Computed values

At the r²SCAN level, orthorhombic Sc2Ba2O5 (#55) shows an atomic volume of 16 Å³ per atom.

According to r²SCAN, orthorhombic AlRh6Ti5 (#71) has an atomic volume of 14 Å³ per atom.

At the r²SCAN+rVV10 level, monoclinic BiBaSe3 (#12) shows an atomic volume of 34 Å³ per atom. Measurements on BiBaSe3 (P212121) find a volume of 30.14 Å³/atom (diffraction).

According to r²SCAN+rVV10, monoclinic K3IBr6 (#14) has an atomic volume of 36 Å³ per atom.

According to r²SCAN, tetragonal InTi2ZrN (#123) has an atomic volume of 16 Å³ per atom.

According to r²SCAN, Li3AlSiO5 (Pna21) has an atomic volume of 10 Å³ per atom. Measurements on it find a volume of 9.91 Å³/atom (296 K, diffraction).

At the r²SCAN+rVV10 level, rhombohedral Sn2PTe (#166) shows an atomic volume of 26 Å³ per atom.

At the r²SCAN+rVV10 level, monoclinic CH6N6O (#14) shows an atomic volume of 8 Å³ per atom. In the lab, CH6N6O (P21/c) shows a volume of 8.50 Å³/atom (298 K, diffraction).

At the r²SCAN level, orthorhombic Mn3As2 (#36) shows an atomic volume of 17 Å³ per atom.

At the r²SCAN+rVV10 level, CdTe (P42/mnm) shows an atomic volume of 36 Å³ per atom. As measured, CdTe (F-43m) has a volume of 34.01 Å³/atom (diffraction).

According to r²SCAN+rVV10, monoclinic NpKRb2Se4 (#10) has an atomic volume of 33 Å³ per atom.

At the r²SCAN+U level, Ra2Cu2CmNbO8 (P4/mmm) shows an atomic volume of 14 Å³ per atom.